First-principles data

- tetrataenite (FeNi), biaxially strained by +0.75% in the (001) plane: DFT (PBE) density of states N(E) averaged over approximately E_F ± 0.4 eV 0.736 states/eV per atom, spin polarization near the Fermi level -44.07 %, largest local spin magnetic moment μ_spin 2.666 μB; vs expt.: unstrained FeNi (alloy, Fm-3m): ordered moment 2.6 μB (for Fe, neutron diffuse scattering)
- WVS4 (space group P-6m2): DFT-LDA density of states N(E) averaged over approximately E_F ± 0.4 eV 0.406 states/eV per atom, largest local spin magnetic moment μ_spin 0.000 μB
- AuPt₃La₂Si₄ (space group C2), neutral Nᵢ defect, 30-atom host supercell: r2SCAN meta-GGA density of states N(E) averaged over approximately E_F ± 0.4 eV 0.361 states/eV per atom
- ordered Sn₀.₅Si₀.₅Pb (space group P3m1): WC density of states N(E) averaged over approximately E_F ± 0.4 eV 0.249 states/eV per atom, ΔH_mix relative to SnSi₃ (P3m1) and SnPb₃ (P3m1) 138.2 meV atom⁻¹
- Hf₅C₂N₃ (space group C2/m): DFT (PBEsol) density of states N(E) averaged over approximately E_F ± 0.4 eV 0.242 states/eV per atom
- WMoRu6 (space group P-6m2): DFT (PBE) density of states N(E) averaged over approximately E_F ± 0.4 eV 0.931 states/eV per atom
- MoN (space group Amm2), biaxially strained by -3% in the (10-10) plane: r2SCAN+rVV10 density of states N(E) averaged over approximately E_F ± 0.4 eV 0.512 states/eV per atom
- Nb₃ZrC₄ (space group R-3m), neutral Va_Nb defect (site 2 of 2), 32-atom host supercell: r2SCAN meta-GGA density of states N(E) averaged over approximately E_F ± 0.4 eV 0.271 states/eV per atom